DFT results

| Formula | Space group | System | Functional | Remark | Result | lab value |
|---|---|---|---|---|---|---|
| LiPbTiH6 | P42/mmc | - | rSCAN | - | mean density of states in a window of roughly ±0.4 eV centred on E_F 0.257 states/eV per atom | - |
| ordered Sn0.5Si0.5O2 | F-43m, cubic | - | SCAN | - | CBM effective mass 0.51 m_e | - |
| Si3Ge2Sn | P3m1 | +3.6% biaxial strain in the (0001) plane, other dimensions held | PET-OMat-S (machine-learned potential) | - | lowest q = 0 optical phonon frequency ν_opt (minus sign if imaginary) 55.03 1/cm | - |
| Ga2AlN3 | P3m1, trigonal | - | r²SCAN | - | arithmetic mean of the Voigt and Reuss shear moduli 118.4 GPa; Young's modulus (Voigt–Reuss–Hill average) 297.2 GPa; single-crystal elastic constant C11 401.9 GPa; single-crystal elastic constant C12 120.4 GPa; single-crystal elastic constant C13 86.49 GPa | - |
| Al2HgTe4 | I-4, tetragonal | - | MACE-MPA-0 (machine-learned potential) | - | volume per atom 34.1 Å³/atom | - |
| GeSb2Se4 | - | sheet | rev-vdW-DF2 | doubtful | VBM depth below vacuum 5.82 eV | - |
| NbTi3Si2Ge2 | Pmmm, orthorhombic | at 8 GPa | r²SCAN | - | volume per atom 14.7 Å³/atom | - |
| Nb3TaCN3 | Pmm2, orthorhombic | +0.5% uniaxial strain along [001] | PBE | - | volume per atom 11.1 Å³/atom | - |
| TlAgZrMg | F-43m, cubic | - | PBEsol | - | volume per atom 20.4 Å³/atom | - |
| Sn8AuPd | C222, orthorhombic | -2.25% biaxial strain in the (001) plane, other dimensions held | PBEsol | doubtful | strain energy 14.10 meV/atom | - |
| D03 triiron silicide | - | at 5 GPa | PBEsol | - | magnetic moment per atom 1.14 μB/atom | Fe3Si (Fm-3m) at ambient pressure: saturation moment per atom 1.2 μB (saturation magnetization) |
| ordered W0.5Mo0.5SiC2 | P3m1, trigonal | - | LDA | - | mean density of states in a window of roughly ±0.2 eV centred on E_F 0.387 states/eV per atom | - |